Computed values

monoclinic VF2Cl2 [P2/c], at 4.5 GPa | HSE06+D3(BJ) | computed band gap: 1.9 eV
NaSr2AgCl6 [R3] | TPSS | computed band gap: 3.8 eV
monoclinic Sb4O2S2TeSe [Cm], +1% [010] uniaxial strain | r2SCAN+D3(BJ) | computed band gap: 1.0 eV
ZnSe [R3m] | r2SCAN | computed band gap: 1.9 eV [measured: ZnSe (F-43m): band gap = 2.7 eV (bulk)]
Ba6Te2S3Se [C2] | PBE0-1/3 | computed band gap: 3.7 eV
triclinic ordered Mo0.75W0.25O3 [P1], (001) biaxial strain, ε = -1.5% | HSE06 | computed band gap: 2.9 eV
trigonal AgHgBiF6 [P3] | evGW@r2SCAN | computed band gap: 5.4 eV
tetragonal Ca2InO3Cl [P4/nmm] | PBEsol | computed band gap: 2.3 eV
Sc2MnNi2Sn [P-3m1] | AM05 | computed band gap: 0.0 eV
HfRuCoAl [F-43m] | r2SCAN | computed band gap: 0.0 eV
Ga5PAs4 [I-4m2] | HSE06 | computed band gap: 1.6 eV [measured: Ga5PAs4 (alloy, F-43m): band gap = 1.62 eV (300 K)]
monoclinic SnGe2Te3 [Cm] | GW (G0W0@PBEsol) | computed band gap: 0.3 eV
orthorhombic W2IrRu [Cmmm] | optB88-vdW | computed band gap: 0.0 eV
cubic In3Li [Pm-3m] | TM | computed band gap: 0.0 eV
triclinic Zn2Cd2Se2TeS [P1] | HISS | computed band gap: 2.3 eV
orthorhombic CoPt2 [Immm] | HSE12s | computed band gap: 0.0 eV